DFT results

CuCNS in P6_3mc, strained +2.25% in shear between [0001] and [11-20]; DD-r2SCANH; calculated energy band gap: 4.11 eV [experiment: unstrained CuCNS (P63mc): band gap = 3.6 eV]
Cu9In4 in P-43m; HSE; calculated energy band gap: 0.00 eV
ZrCoCu4 in F-43m; PBEsol+DMFT; calculated energy band gap: 0.00 eV
Fe2NiAlC in P4/mmm; HSE; calculated energy band gap: 0.00 eV
MgMn4S3Se2 in R3m, in the unit cell of MgCd4S3Se2; HSE; calculated energy band gap: 1.65 eV
silver(III) oxide in Fdd2; HSEsol; calculated energy band gap: 1.66 eV
Ti2Al3 in I4/mmm; HLE17; calculated energy band gap: 0.00 eV
Ge3Cl8 in F-43c, at 6 gigapascals; evGW0@r2SCAN; calculated energy band gap: 6.66 eV